crystal, space group, system, measured, functional, remark, result
InGaAlN3, No. 156, +1.5% biaxial strain in the (0001) plane, -, DFT-PBEsol, -, elastic strain energy 5.591 meV per atom; mean biaxial stress (tension positive) 4.843 GPa
MgNi2O3, No. 164, -3% biaxial strain in the (0001) plane, -, DFT-PBEsol, -, volume 8.8 Å³/atom
Au3Ag4In5, No. 156, -1% biaxial strain in the (0001) plane, -, optB88-vdW, -, DOS within ~0.4 eV of EF 0.325 states/eV per atom
SnSSe, -, "sheet, +1.5% uniaxial strain in its plane, at right angles to a shortest lattice vector", -, DFT-PBE, -, electron effective mass 0.36 m_e
CoZrP2, No. 129, -, -, DFT-r2SCAN, -, softest optical mode frequency at q = 0 (negative if unstable) 94.23 cm^-1
AlSb, Cmcm, +3% uniaxial strain along [010], -, DFT-PBEsol, -, softest optical mode frequency at q = 0 (negative if unstable) 64.45 cm^-1
LiInO2 (lithium indium oxide), No. 141, at 20 GPa, "LiInO2 (I41/amd): optical gap = 4.0 eV (from a Tauc plot, at an unstated temperature, by diffuse reflectance, on a powder)", PBEsol+D3(BJ), -, calculated band gap 2.44 eV
cubic SrF2, Fm-3m, -, "static permittivity = 6.45 (single crystal, 300 K, at 8.5 GHz)", PBE+D4, -, static k value 7.3
CoP (cobalt monophosphide), No. 194, -, -, LAK, doubtful: it includes the strain energy of another functional's geometry, energy per atom referenced to the Pnma structure 91.24 meV per atom
Ga3AlAs3Sb, No. 8, -, -, DFT (LDA), doubtful: the gap is so narrow that the bands may be inverted, hole conductivity effective mass (directional harmonic mean) 0.056 m_e
TaMo5, No. 65, -, -, DFT-PBE, -, unit-cell parameter a 4.509 Å; lattice constant b 13.50 Å; c lattice constant 3.186 Å; density ρ 11.32 g/cm3; mean nearest-neighbour distance 2.735 Å; smallest first-neighbour distance of molybdenum 2.723 Å
anhydrite (CaSO4), Cmcm, +1% biaxial strain in the (100) plane, "unstrained CaSO4 (anhydrite, Cmcm): electronic permittivity = 2.5 (polycrystal, optical frequencies), refractive index = 1.575", DFT-PBEsol, -, softest optical mode frequency at q = 0 (negative if unstable) 64.27 cm^-1; average ε∞ 2.725; static refractive index n(0) averaged over directions 1.651